Simulation summary

compound & space group & case & theory & result & lab value \\
\hline
Fe2AlB2 & Cmmm & +2.4% biaxial strain in the (001) plane & DFT (LDA) & net spin moment 0.29 μ_B/atom & unstrained Fe2AlB2 (orthorhombic Fe2AlB2 type, Cmmm): saturation moment per atom = 0.5 μB (powder, SQUID magnetometry) \\
barium titanate & P3m1 & - & LAK & formation enthalpy -2.87 eV atom⁻¹ & BaTiO3 (P4mm): formation enthalpy = -1660 kJ/mol (298 K, Barin's thermochemical tables) \\
C$_{16}$H$_{8}$N$_{2}$ & P-1 & at a pressure of 2 GPa & rVV10 & m$_{h}$* (harmonic average over directions) 2.060 m_0 & - \\
Ta12RhAuSb2 & Pmm2 & +0.8% biaxial strain in the (001) plane & SevenNet-l3i5 (machine-learned potential) & cell volume per atom 18.4 Å^3/atom & - \\
In3GaAl2Sb6 & C222 & - & MS0 & average electron effective mass 0.03 m_0 & - \\
LaLuBi$_{2}$ & P4/mmm & - & SCAN & electronic DOS in a window of about ±0.2 eV centered on the Fermi energy 0.121 states/eV per atom & - \\
Hf$_{15}$Ru & Pm-3m & - & PET-OMat-S (machine-learned potential) & Voigt–Reuss–Hill shear modulus 32.74 GPa; isotropic Young's modulus in the Voigt–Reuss–Hill (VRH) scheme 88.10 GPa; C$_{11}$ 124.4 GPa; C$_{12}$ 80.24 GPa; C$_{44}$ 42.64 GPa; isotropic Poisson ratio (VRH) 0.345 & - \\
ZrCoNi & Cmcm & - & HISS & elastic Debye temperature θ$_{D}$ 381.3 K & - \\
Ca2Ni2O5 & P4/mmm & - & MACE-MPA-0 (machine-learned potential) & Voigt–Reuss–Hill shear modulus 33.23 GPa; isotropic Young's modulus in the Voigt–Reuss–Hill (VRH) scheme 90.86 GPa; C$_{11}$ 161.9 GPa; C$_{12}$ 150.8 GPa; C$_{13}$ 69.23 GPa; C$_{33}$ 149.6 GPa & - \\
SbTeSe4 & C2/m & C2/m order & OFR2 & electronic DOS in a window of about ±0.4 eV centered on the Fermi energy 0.377 states/eV per atom & - \\
CsAlTe$_{2}$ & C2/c & - & hybrid DFT (HSE06) & bulk modulus B 10 GPa & - \\
RbSiTe$_{2}$ & I4/mcm & - & hybrid DFT (HSE06) & calculated E$_{g}$ 0.00 eV & - \\